When Bi1 O4 P1 (space group Cmcm) is calculated with GW (G₀W₀@PBEsol), the calculated bandgap energy is 5.27 eV. Experimentally, Bi1 O4 P1 (phase not stated) has a band gap of 4.2 eV (approximate value). When ordered Ag2AuTa0.5Nb0.5S4 (space group P-4m2) (-2% biaxial strain in the (001) plane) is calculated with HSE06, the calculated bandgap energy is 2.18 eV. When ordered Ba2As0.5P0.5 (space group P4/mmm) is calculated with r²SCAN+SOC, the calculated bandgap energy is 0.00 eV. When Ba1 Cl1 N2 Sr1 (space group P-1) is calculated with r²SCAN-L, the calculated bandgap energy is 0.00 eV. We ran GW (G₀W₀@HSE06) on Ga1 In2 P2 Sb1 (space group I-4m2) and found that its calculated bandgap energy is 0.93 eV. When C2 S1 Zr3 (space group P6_3/mmc) is calculated with HSE06, the calculated bandgap energy is 0.00 eV. When ordered Sc3Al0.5Ga0.5Si2 (space group C2/m) (+0.8% biaxial strain in the (001) plane) is calculated with LDA, the calculated bandgap energy is 0.00 eV. We ran HSE06 on ordered HgGa0.5Al0.5 (space group C2/m) and found that its calculated bandgap energy is 0.00 eV. When SrPtP2 (space group P2/m) is calculated with r2SCAN, the calculated bandgap energy is 0.00 eV. We ran HSE06+D3(BJ) on Cl2 F2 La2 Se1 (space group R-3m) and found that its calculated bandgap energy is 3.66 eV. We ran MGGAC on NaCuSe (space group Cmcm) (at 8 GPa) and found that its calculated bandgap energy is 1.66 eV. When Hf4ZnC2S (space group P-6m2) is calculated with HSE06, the calculated bandgap energy is 0.00 eV. When Bi2 Ca2 S1 Sr2 (space group I4/mmm) is calculated with rev-vdW-DF2, the calculated bandgap energy is 0.68 eV. When Eu1 H1 O1 (space group R-3m) (-1.5% biaxial strain in the (0001) plane) is calculated with HSE06, the calculated bandgap energy is 2.48 eV. We ran r2SCAN on Hf1 Rh1 (space group Pmma) and found that its calculated bandgap energy is 0.00 eV. When Hf1 Rh1 (phase not stated) is measured, the band gap is 0 eV (a metal, no gap). We ran HSE06 on Al6 Cu1 Ir1 (space group P4/mmm) and found that its calculated bandgap energy is 0.00 eV. When K2 Pt1 S2 (space group Cmc2_1) is calculated with HSE06, the calculated bandgap energy is 2.45 eV. When As1 Co1 Zr1 (space group F-43m) (-1.2% biaxial strain in the (001) plane) is calculated with WC, the calculated bandgap energy is 1.20 eV. When Na1 Te1 (space group R3m) is calculated with GW (G₀W₀@HSE06), the calculated bandgap energy is 1.75 eV. We ran r2SCAN on SrGeTe2 (space group R-3m) (on the lattice of CaGeTe2) and found that its calculated bandgap energy is 1.80 eV. When Ca1 Se5 Zn4 (space group I-4m2) is calculated with PBEsol+D3(BJ)+U, the calculated bandgap energy is 1.47 eV. We ran r2SCAN on C1 O3 Sr1 (space group R3m) (+1% uniaxial strain along [1-100]) and found that its calculated bandgap energy is 5.13 eV. When Au4 Ge2 Zn1 (space group P4/mmm) (on the lattice of Rh4ZnGe2) is calculated with r²SCAN+SOC, the calculated bandgap energy is 0.00 eV. When C1 Ga1 O1 Y1 (space group R-3m) (on the lattice of YAlCO) is calculated with HSE12, the calculated bandgap energy is 1.86 eV. We ran PBEsol on TaAgCu2 (space group P4/mmm) and found that its calculated bandgap energy is 0.00 eV. When Ir1 Mo1 Nb1 Ti1 (space group F-43m) is calculated with HISS, the calculated bandgap energy is 0.00 eV. We ran vdW-DF-cx on Al1 Cu2 S3 Se1 Tl1 (space group P1) (remark: doubtful: the gap is so narrow that the bands may be crossed or inverted) and found that its calculated bandgap energy is 0.12 eV. We ran HSE06 on Cu1 Ga3 La1 (space group Fmm2) and found that its calculated bandgap energy is 0.00 eV. When Cu1 Ga3 La1 (I4mm) is measured, the band gap is 0 eV (a metal, no gap). When ZrTiZn4 (space group F-43m) is calculated with HSE06, the calculated bandgap energy is 0.00 eV. We ran DD-r²SCANH+SOC on KInH2F4 (space group I422) and found that its calculated bandgap energy is 6.38 eV. When SrMgAlNbO6 (space group F-43m) is calculated with GW (G₀W₀@HSE06), the calculated bandgap energy is 4.02 eV. When Cu2O (space group P43212) is calculated with HSE06, the calculated bandgap energy is 1.16 eV. Experiment gives Cu2O (cuprite, Pn-3m) a band gap of 2.17 eV.